Computed values

Crystal, Space group, Case, Theory, Magnetic moment per atom [μ_B/atom], observed
EuB6, Pm-3m, -, DFT-PBEsol, 0.97, saturation moment per atom 1 μB (cubic hexaboride)
Fe3CoPd2Ni6, P4mm, -, HSEsol, 1.45, -
CoPtPd2, I-4m2, -, HSE12, 0.84, -
Co7Al, Fm-3m, +1.6% biaxial strain in the (001) plane, PBEsol+SOC, 1.26, -
CrCo2Ni9, P4/mmm, -, DFT-PBEsol, 0.77, -
MoCoPt2, P4/mmm, -, DFT-PBEsol, 0.32, -
RuCo2AlC, P4/mmm, -, DFT-r2SCAN, 0.30, -
Hg2MnPN4, Fmm2, -, DFT-PBEsol, 0.00, -